According to LAK, AuSn8Sb (space group C222) (at 8 GPa) has a near-Fermi-level density of states (DOS, window half-width ≈ 0.2 eV) of 0.472 states/eV per atom.
At the PET-MAD-S 1.6 (machine-learned potential) level, tetragonal Li2TiWO6 (space group No. 83) shows a mean atomic volume of 11 Å^3/atom.
At the PET-OMat-S (machine-learned potential) level, a 2D sheet of NbS2 shows an average in-plane Young's modulus of the sheet of 72.99 N/m.
At the HSE06@PBE level, rhombohedral Zr3Si3N8 (space group No. 146) (+1.6% uniaxial strain along [0001], other dimensions held) shows a calculated E_gap of 3.8 eV.
According to PET-OMat-S (machine-learned potential), orthorhombic Fe3CoPdNi (space group No. 38) has a mean atomic volume of 12 Å^3/atom.
At the PBE+D3(BJ) level, NaBiS2 (space group Fdd2) (remark: doubtful) shows a formation energy from the elements of -0.9 eV/atom.
According to LCBOP (force field), cubic C (space group No. 227) (+3.6% biaxial strain in the (001) plane, other dimensions held) has an E_strain of 48.77 meV atom⁻¹ and a mean biaxial stress (tension positive) of 34.84 GPa.
At the HSE06@PBE level, ideal beta-cristobalite GeO2 (space group Fd-3m) (+1% biaxial strain in the (110) plane) shows a calculated smallest direct gap of 4.179 eV. In experiments on unstrained GeO2 (rutile, P42/mnm), the band gap is 4.68 eV (10 K, optical absorption).
At the MACE-MPA-0 (machine-learned potential) level, Fe5Rh4Ir (space group P4/m) shows a formation energy from the elements of 0.0 eV/atom.
At the LAK level, a 2D sheet of Ga8Te2Se5S (remark: doubtful) shows an electron affinity χ of 3.5 eV.
At the DFT-PBEsol level, tetragonal Be12Ti (space group No. 139) (remark: doubtful: the k-mesh, or the interpolation on it, may be too coarse) shows a unit-cell edge length a of 7.315 Å and a cell length c of 4.165 Å. Experimentally, it has a = 7.36, c = 4.195 Å (ThMn12 type).
At the GW (G₀W₀@LDA) level, trigonal ordered AlP0.5As0.5 (space group No. 156) (+1.2% shear strain between [1-100] and [0001]) shows a calculated smallest direct gap of 2.424 eV.
At the DFT-r2SCAN level, hexagonal K6ZnSe4 (space group No. 186) shows a unit-cell edge length a of 10.19 Å, a cell length c of 7.900 Å, a ρ_calc of 2.878 g/cc and a mean NN distance of 2.942 Å.
At the DFT-r2SCAN level, pre-perovskite PbTiO3 (space group No. 87) (-1.5% biaxial strain in the (110) plane) shows a conduction-band effective mass of 1.16 m₀.
At the vdW-DF-cx level, trigonal SnZnO2 (space group No. 156) shows a formation energy from the elements of -1.3 eV/atom.
According to mBJ, monoclinic LaLuY2O6 (space group No. 6) has a calculated smallest direct gap of 4.949 eV.
According to DFT-PBE, KNaPt4Se3S3 (space group Cm) has a shortest Na–neighbor distance in the first coordination shell of 3.049 Å and a d_max from Na to its first coordination shell of 3.146 Å.
According to rev-vdW-DF2, rhombohedral Sn2C3 (space group No. 160) has a near-Fermi-level density of states (DOS, window half-width ≈ 0.2 eV) of 0.171 states/eV per atom.
According to DFT-PBE, orthorhombic GeRuSe4 (space group No. 65) (at 0.5 GPa) has a d_max from Ru to its first coordination shell of 2.502 Å and a dilatation ΔV/V of -0.770 %.
At the DFT-PBE level, trigonal PtNi3SnSi (space group No. 156) (remark: doubtful: it includes the strain energy of another functional's geometry) shows a formation energy from the elements of -0.3 eV/atom.
According to rev-vdW-DF2, NiI2 (space group R-3m) (at 3 GPa) has a near-Fermi-level density of states (DOS, window half-width ≈ 0.2 eV) of 0.819 states/eV per atom, a mean carrier speed at the Fermi energy of 2.647 10⁵ m/s, a spin polarization P close to the Fermi level of 5.98 % and a largest local magnetic moment (spin contribution) of 1.015 μB. In the lab, NiI2 (R-3m) at ambient pressure shows an ordered moment of 1.6 μB (for Ni, at 4.2 K).
At the DFT-PBE level, tetragonal Sr2TiSnO6 (space group No. 87) (+1% uniaxial strain along [110]) shows a mean atomic volume of 13 Å^3/atom.
According to PBE+U, tetragonal Gd2Au2Ga6Si3 (space group No. 107) has a mean atomic volume of 20 Å^3/atom.
At the DFT-PBE level, tetragonal Hf2Si2PCl (space group No. 99) shows a frequency of the lowest Γ-point optical mode (negative values denote imaginary frequencies) of 91.49 cm⁻¹.
According to DFT-HSE06, a 2D sheet of ordered Mg0.5Cd0.5Cl2 has a valence band maximum below the vacuum level of 8.8 eV.
At the DFT-PBEsol level, α-WB (space group I41/amd) (-1.5% uniaxial strain along [001]) shows a mean atomic volume of 10 Å^3/atom. As measured, unstrained WB (I41/amd) has a volume of 10.27 Å³/atom (diffraction).
According to SevenNet-l3i5 (machine-learned potential), hexagonal Sn6SiO8 (space group No. 186) (-1.6% biaxial strain in the (0001) plane) has an E_strain of 2.199 meV atom⁻¹ and a mean biaxial stress (tension positive) of -1.205 GPa.
According to DFT-PBE, cubic Mn3AlSi (space group No. 221) (at 10 GPa) has a unit-cell edge length a of 4.196 Å, a ρ_calc of 4.942 g/cc, a mean NN distance of 2.272 Å and an average Si-site bond length (6 nearest neighbors) of 2.098 Å.
At the MACE-MPA-0 (machine-learned potential) level, In3AsSb2 (space group I-4m2) (-0.75% biaxial strain in the (100) plane) shows a mean atomic volume of 34 Å^3/atom.
At the DFT-PBE level, hexagonal SiO2 (space group No. 180) (+1% uniaxial strain along [0001]) shows a mean atomic volume of 14 Å^3/atom. In the lab, unstrained SiO2 (P6222) shows a volume of 13.23 Å³/atom (diffraction).
According to DFT-r2SCAN, tetragonal WMoAgAl5 (space group No. 123) has a near-Fermi-level density of states (DOS, window half-width ≈ 0.2 eV) of 0.131 states/eV per atom.
According to DFT-r2SCAN, cubic BaSrZrTiO6 (space group No. 216) (-1% biaxial strain in the (001) plane) has an E_strain of 3.456 meV atom⁻¹ and a mean biaxial stress (tension positive) of -3.897 GPa.